Computed values

Compound; Space group; System; Theory; Remark; Result; lab value
WS2; No. 194; biaxial ε_∥ = +1.2%, (0001) plane; PBE+D3(BJ); -; "hole mass (harmonic mean over directions) 0.595 m_e; energy relative to the unstrained cell 4.458 meV/atom; mean in-plane stress, positive in tension 3.480 GPa"; WS2 (single layer, P63/mmc): hole mass 0.4 m_e (monolayer, film, 110 K, ARPES)
GaAuCl4; No. 12; under 0.5 GPa pressure; PBE+D3(BJ); doubtful; hole mass (harmonic mean over directions) 3.280 m_e; -
TaCs3O8; No. 121; biaxial ε_∥ = +3%, (110) plane; r2SCAN meta-GGA; doubtful; hole mass (harmonic mean over directions) 4.333 m_e; -
cubic NbAgO3; -; keeping the NaNbO3 lattice; r2SCAN meta-GGA; -; hole mass (harmonic mean over directions) 1.569 m_e; -